Calculated properties

orthorhombic barium aluminum telluride (BaAl₂Te₄) (Cccm) was studied in WC, where its calculated min. direct gap equals 1.882 eV.

Within PBEsol, tetragonal AlC₂Co₄Fe₂Ga (I4/mmm) (remark: doubtful: the cell and its end members may not have kept one structure) is found to have an energy of mixing ΔE_mix (reference states: FeCo₂AlC and FeCo₂GaC, both in space group P4/mmm) of 1.447 meV/atom.

Within r²SCAN, hexagonal niobium carbide (NbC) (P6̄2m) is found to have a lattice parameter a of 5.310 angstrom, a c lattice constant of 3.001 angstrom, a D_calc of 7.133 g/cm^3, an average distance from each atom to its closest neighbor of 2.164 angstrom and a mean separation ⟨d⟩ between niobium and its 3 closest neighbors of 2.184 angstrom. Experiment gives NbC (cubic, Fm-3m) a density of 7.82 g/cm³ (298 K).

Within PBEsol+DMFT, monoclinic Ir-Cu-Ni compound Ir₂Cu₂Ni (C2/m) is found to have a maximum PM-phase persistent d-shell moment of 0.272 μB, a largest instantaneous d-shell magnetic moment of 1.016 μB and a quasiparticle mass enhancement 1/Z of 1.438.

Within PBEsol, tetragonal Ir-Ag-Au-Sn compound Ir₂AgAuSn₈ (I4/mmm) is found to have a bulk modulus B_0 of 94 GPa.

Within PBEsol, orthorhombic lanthanum rhodium antimonide (La₂Rh₂Sb) (Immm) is found to have a heat of formation of -0.88 eV/atom.

hexagonal Ti-Ag compound TiAg₂ (P6/mmm) was studied in rMS-RPBEl, where its heat of formation equals 0.03 eV/atom.

Within PBEsol, reidite (O₄SiZr) is found to have a calculated band gap E_g of 4.24 eV. As measured, O4SiZr (body-centred tetragonal, I41/amd) has a band gap of 6.5 eV (approximate experimental value).

rutile SnO2 (P42/mnm) (-1.2% uniaxial strain along [100]) was studied in PET-OMat-S+D3(BJ) (machine-learned potential), where its average lattice thermal conductivity at room temperature equals 36.42 W/m·K, its lattice thermal conductivity κ_⊥ (normal to c) at room temperature equals 30.59 W/m·K, its κ_L along the c axis at room temperature equals 48.07 W/m·K and its average κ_L at room temperature (isotopically pure) equals 38.29 W/m·K. Experimentally, unstrained SnO2 (P42/mnm) has a thermal conductivity of 30.4 W/(m K) (328 K) and a thermal conductivity of 98 W/(m K) (along c, 300 K). Experimentally, unstrained SnO2 (rutile, P42/mnm) has a thermal conductivity of 55 W/(m K) (in the basal plane).

Within HISS, ZnSiSb2 (I-42d) is found to have a V/N of 27.1 Å3/atom.

NaTlCdS2 (C2/m) was studied in PET-OMAD-S (machine-learned potential), where its V/N equals 25.0 Å3/atom.

Within HSE06, In4Sb3N (P-43m) is found to have a calculated band gap E_g of 0.00 eV.

cubic Hf-Fe-Ir-In compound HfFeIrIn (F4̄3m) was studied in LDA, where its density of electronic states g(E) within roughly 0.2 eV on either side of the Fermi level equals 0.245 states/eV per atom and its average Fermi velocity equals 2.588 10⁵ m/s.

Within PBEsol, orthorhombic titanium zinc cobalt nitride (Ti₄ZnCoN₂) (Amm2) is found to have a density of electronic states g(E) within roughly 0.4 eV on either side of the Fermi level of 0.634 states/eV per atom and a frequency of the highest optical mode at Γ in the computed cell of 634.1 cm-1.

Within PBEsol, AlCdInO4 (R3m) is found to have an elastic tensor component C13 of 127.4 GPa, an elastic tensor component C33 of 292.3 GPa, an elastic tensor component C44 of 22.07 GPa, a ν_VRH of 0.392, a polycrystalline longitudinal sound velocity of 5.868 km/s and a v_t (polycrystal) of 2.469 km/s.

orthorhombic Ge₂LaSi₃ (Imm2) was studied in PET-OMAD-S (machine-learned potential), where its heat of formation equals -0.27 eV/atom.